Simulation summary

crystal  space group  case  method  remark  result  experiment
MgCu2  I4/mmm  +3% uniaxial strain along [100]  PBE  doubtful  cell length c 8.848 Å; longest Cu–neighbour distance in the first coordination sphere 3.216 Å  -
MgSn₄O₅  R3m, no. 160  -  PBE  doubtful  cell length c 59.95 Å  -
beta1-NiZn  -  +1.5% uniaxial strain along [100]  PBEsol  -  cell length c 3.180 Å; density 8.933 g/cc; average nearest-neighbor distance 2.481 Å; shortest Ni–neighbor distance in the first coordination shell 2.481 Å; longest Ni–neighbour distance in the first coordination sphere 2.709 Å; ⟨ε_⊥⟩ -0.584 %  unstrained NiZn (tetragonal, P4/mmm): a = 2.751, c = 3.211 Å
SrRu₂As₂  I4/mmm, no. 139  -  PBE  doubtful  cell length c 11.35 Å  a = 4.171, c = 11.184 Å (ThCr2Si2-type tetragonal, powder XRD)
LaCeH₆  R-3m, no. 166  -2.4% biaxial strain in the (11-20) plane  PBEsol  -  cell length c 18.40 Å; density 6.112 g/cc; average nearest-neighbor distance 2.254 Å; shortest H–neighbor distance in the first coordination shell 2.222 Å; longest H–neighbour distance in the first coordination sphere 2.746 Å; out-of-plane strain ε_⊥ for the (11-20) orientation 1.603 %  -
lanthanum yttrium oxide  P-3m1, no. 164  -0.5% biaxial strain in the (10-10) plane  PBEsol  -  cell length c 11.77 Å; density 6.288 g/cc; average nearest-neighbor distance 2.326 Å; shortest Y–neighbor distance in the first coordination shell 2.234 Å; longest Y–neighbour distance in the first coordination sphere 2.249 Å; out-of-plane strain ε_⊥ for the (10-10) orientation 0.660 %  -
AuPAsI  Pmm2, no. 25  -  PBEsol  doubtful  cell length c 6.110 Å  -
RuIr3O8  R-3  +2% biaxial strain in the (11-20) plane  PBE  -  cell length c 8.685 Å; density 10.97 g/cc; average nearest-neighbor distance 2.011 Å; shortest O–neighbor distance in the first coordination shell 1.990 Å; longest O–neighbour distance in the first coordination sphere 2.056 Å; out-of-plane strain ε_⊥ for the (11-20) orientation -1.479 %  -
HgBa₂CuO₄  P4/mmm, no. 123  +0.5% uniaxial strain along [100]  PBEsol  -  cell length c 9.565 Å; density 6.990 g/cc; average nearest-neighbor distance 2.139 Å; shortest Ba–neighbor distance in the first coordination shell 2.697 Å; longest Ba–neighbour distance in the first coordination sphere 2.887 Å  unstrained HgBa2CuO4 (P4/mmm): a = 3.878, c = 9.507 Å
Mo4S2SeTe5  P3m1  +1% uniaxial strain along [11-20]  rev-vdW-DF2  doubtful  cell length c 26.93 Å  -
Li2MnFeO4  P2  +0.75% uniaxial strain along [010]  PBEsol  doubtful  cell length c 4.083 Å; longest Fe–neighbour distance in the first coordination sphere 2.124 Å  -
Li₂TaNbO₆  R-3, no. 148  +2% biaxial strain in the (10-10) plane  PBE  -  cell length c 14.13 Å; density 5.707 g/cc; average nearest-neighbor distance 2.006 Å; shortest O–neighbor distance in the first coordination shell 1.995 Å; longest O–neighbour distance in the first coordination sphere 2.074 Å; out-of-plane strain ε_⊥ for the (10-10) orientation -1.137 %  -
rubidium hexafluoroarsenate  R-3, no. 148  -1.6% uniaxial strain along [0001]  PBE  doubtful  cell length c 15.30 Å  -
Pt2NBr  P-4m2  -  PBEsol  doubtful  cell length c 6.690 Å; average Br-site bond length (4 nearest neighbors) 2.576 Å  -
HP3-silicon disulfide  -  -3% uniaxial strain along [100]  PBEsol  -  cell length c 8.822 Å; density 2.398 g/cc; average nearest-neighbor distance 2.139 Å; shortest Si–neighbor distance in the first coordination shell 2.138 Å; longest Si–neighbour distance in the first coordination sphere 2.141 Å; ⟨ε_⊥⟩ 0.559 %  unstrained SiS2 (I-42d): a = 5.42, c = 8.718 Å (X-ray diffraction); unstrained SiS2 (Ibam): density 2020 kg/m³, or 2.02 g/cm³ (298 K)
NbCrN2  P4/mmm  +1.5% uniaxial strain along [100]  PBEsol  -  cell length c 4.219 Å; density 7.378 g/cc; average nearest-neighbor distance 2.110 Å; shortest Nb–neighbor distance in the first coordination shell 2.110 Å; longest Nb–neighbour distance in the first coordination sphere 2.148 Å; ⟨ε_⊥⟩ -0.384 %  -
Mn₃Al  I4/mmm, no. 139  +2% biaxial strain in the (001) plane  PBEsol  doubtful  cell length c 6.567 Å  -
CrMoCSi  R3m, no. 160  -  r²SCAN  doubtful  cell length c 19.03 Å  -
shandite-type Ni₃Pb₂Se₂  -  -0.75% biaxial strain in the (10-10) plane  PBEsol  -  cell length c 14.12 Å; density 9.804 g/cc; average nearest-neighbor distance 2.430 Å; shortest Ni–neighbor distance in the first coordination shell 2.280 Å; longest Ni–neighbour distance in the first coordination sphere 2.281 Å; out-of-plane strain ε_⊥ for the (10-10) orientation 0.888 %  unstrained Ni3Pb2Se2 (R-3m): a = 5.617, c = 14.286 Å (diffraction)
2H-SiC  P63mc  -0.75% biaxial strain in the (10-10) plane  PBEsol  -  cell length c 5.013 Å; density 3.255 g/cc; average nearest-neighbor distance 1.876 Å; shortest Si–neighbor distance in the first coordination shell 1.876 Å; longest Si–neighbour distance in the first coordination sphere 1.887 Å; out-of-plane strain ε_⊥ for the (10-10) orientation 0.255 %  unstrained SiC (2H wurtzite, P63mc): a = 3.079, c = 5.053 Å (single crystal, X-ray diffraction); unstrained SiC (α (2H), P63mc): density 3.18 g/cm³ (single crystal, whiskers)
molybdenum mononitride  P6₃/mmc, no. 194  +1.6% biaxial strain in the (10-10) plane  PBE  -  cell length c 11.58 Å; density 8.857 g/cc; average nearest-neighbor distance 2.170 Å; shortest Mo–neighbor distance in the first coordination shell 2.150 Å; longest Mo–neighbour distance in the first coordination sphere 2.239 Å; out-of-plane strain ε_⊥ for the (10-10) orientation -1.030 %  unstrained MoN (hexagonal): density 9.18 g/cm³ (theoretical density)
MnSn2  I4/mcm  -2.25% biaxial strain in the (100) plane  PBEsol  -  cell length c 5.200 Å; density 8.952 g/cc; average nearest-neighbor distance 2.685 Å; shortest Sn–neighbor distance in the first coordination shell 2.728 Å; longest Sn–neighbour distance in the first coordination sphere 3.466 Å; out-of-plane strain ε_⊥ for the (100) orientation 1.121 %  unstrained MnSn2 (CuAl2 type, I4/mcm): a = 6.66, c = 5.44 Å (X-ray diffraction)
Nb₂CN  R-3m, no. 166  +1% biaxial strain in the (10-10) plane  PBEsol  -  cell length c 15.48 Å; density 8.017 g/cc; average nearest-neighbor distance 2.188 Å; shortest C–neighbor distance in the first coordination shell 2.161 Å; longest C–neighbour distance in the first coordination sphere 2.172 Å; out-of-plane strain ε_⊥ for the (10-10) orientation -0.684 %  -
ordered Hf₀.₇₅Zr₀.₂₅O₂  I-42m, no. 121  -1.5% biaxial strain in the (100) plane  PBE  -  cell length c 10.35 Å; density 9.398 g/cc; average nearest-neighbor distance 2.074 Å; shortest Zr–neighbor distance in the first coordination shell 2.074 Å; longest Zr–neighbour distance in the first coordination sphere 2.074 Å; out-of-plane strain ε_⊥ for the (100) orientation 0.581 %  -